First-principles data

DFT-LDA gives Pt3Zn in Fmmm an average volume per atom of 14.4 Å³ per atom. As measured, Pt3Zn (Pm-3m) has a volume of 14.75 Å³/atom (diffraction). PET-OMAD-S (machine-learned potential) predicts that Sc$_{3}$GaSe$_{4}$Te$_{2}$ in C2, #5 has an average volume per atom of 25.7 Å³ per atom. PET-MAD-S 1.6 (machine-learned potential) gives NbWMo4 in P3m1 an average volume per atom of 16.1 Å³ per atom. r2SCAN+SOC gives BaPtGe$_{3}$ in I4mm, #107 an average volume per atom of 21.6 Å³ per atom. In experiments on it, the volume is 21.31 Å³/atom (293 K, diffraction). DFT (PBEsol) predicts that BaCaS$_{2}$ in R$\bar{3}$m, #166 has an average volume per atom of 26.8 Å³ per atom. DFT (r2SCAN) gives Ta$_{2}$Li in P2$_{1}$/m, #11 an average volume per atom of 17.9 Å³ per atom. DFT (r2SCAN) predicts that BaSr$_{2}$MgSi$_{2}$O$_{8}$ in P$\bar{3}$m1, #164 has an average volume per atom of 13.1 Å³ per atom. MACE-MPA-0 (machine-learned potential) predicts that Be$_{3}$Mg$_{3}$S$_{5}$Te in P3m1, #156 has an average volume per atom of 20.2 Å³ per atom.